- BaSrPt2 [P-6m2]: r²SCAN+rVV10 energy of formation -0.83 eV per atom
- Zr4RuCu [I422]: DFT-PBEsol energy of formation -0.25 eV per atom
- Ca2AuAs [Fm-3m]: DFT-r2SCAN density 6.21 g/cm³, energy above competing phases 55 meV/atom, cohesive energy 3.71 eV/atom
- LiGeBr3 [P63]: r²SCAN+rVV10 density 3.94 g/cm³, cohesive energy 3.03 eV/atom
- HfTcRuSb [P4/nmm], element: Sb: PBEsol, harmonic lowest optical phonon at Γ (negative if imaginary) by PBEsol 114 cm⁻¹, highest phonon at Γ without the LO shift by PBEsol 243 cm⁻¹, lowest phonon among the waves that double the cell (negative if imaginary) by PBEsol 68 cm⁻¹, most imaginary phonon (negative, or 0 if there is none) by PBEsol 0 cm⁻¹, top of the phonon spectrum by PBEsol 265 cm⁻¹, mean phonon frequency by PBEsol 165 cm⁻¹
- NaCdBi [Pnma]: r²SCAN+rVV10 volume 28.1 Å³ per atom
- SmScO3 [Pnma]: r²SCAN, of the electrons alone, at long wavelengths refractive index 2.114, birefringence 0.057 [measured: SmScO3 (Pnma): refractive index = 2.07 (film, ellipsometry at 400 nm)]
- LiRaCl3 [Pm-3m]: time-dependent r²SCAN main peak of electron energy loss by TDDFT 23.7 eV
- IrAl3 [P63/mmc]: time-dependent LDA main peak of electron energy loss by TDDFT 18.9 eV
- ZnSbAs [I212121]: DFT-HSE06 theoretical band gap 0.32 eV
- HgZnO2 [P-4m2]: r²SCAN with spin-orbit coupling inversion energy by r2SCAN (negative if inverted) -0.75 eV
- La3AcTe2 [I4mm]: PBEsol with the coupling to phonons Sommerfeld coefficient γ 26.27 mJ/(mol K²)
- RaBaZnN2 [P4/nmm]: r²SCAN+rVV10 density 6.58 g/cm³, energy above competing phases 3 meV/atom, cohesive energy 3.61 eV/atom
- AcCuPb [P63/mmc]: DFT-PBEsol energy of formation -0.37 eV per atom
- BaHgGe [P-6m2]: DFT-r2SCAN density 7.43 g/cm³, energy above competing phases 21 meV/atom, cohesive energy 2.73 eV/atom, states at Fermi level 0.31 per eV per atom
- CaBiI [P4/nmm]: r²SCAN+rVV10 volume 32.3 Å³ per atom